DFT results

Crystal  Space group  Case  Theory  Remark  Result  experimental value
CaMg3Si2  Pn-3m  -  r2SCAN  -  Γ-point frequency of the computational cell's topmost phonon branch 336.8 cm-1; ΔH_mix relative to Mg2Si (Fm-3m) and Ca2Si (Fm-3m) 77.69 meV per atom  -
GaSb  R-3m  +1% strain applied along the [0001] axis  BEEF-vdW  -  density of electronic states g(E) within roughly 0.2 eV on either side of the Fermi level 0.054 states/eV per atom; strain-induced change in total energy 0.722 meV per atom; applied uniaxial stress (σ > 0 for tension) 0.780 GPa  -
Ti3S4Te2  P3m1  same cell size and shape as Zr3S4Te2  rVV10  without LO-TO splitting  ω_max(Γ) 299 cm-1  -
Zr2CN  P63/mmc  -  rSCAN  -  density of electronic states g(E) within roughly 0.2 eV on either side of the Fermi level 0.343 states/eV per atom  -
vacancy-ordered double perovskite PtCs2I6  -  -  PBEsol  -  cell volume per atom 40 Å^3/atom  volume 40.73 Å³/atom (diffraction)
MgCd2Hg2Te5  R3m  -  LDA  -  cell volume per atom 34 Å^3/atom  -
Al3In2As3P2  R3m  -1% (0001) biaxial strain  SevenNet-l3i5 (machine-learned potential)  -  cell volume per atom 24 Å^3/atom  -
AlInSb2  Pmmn  -  r2SCAN  without LO-TO splitting  ω_max(Γ) 230 cm-1  -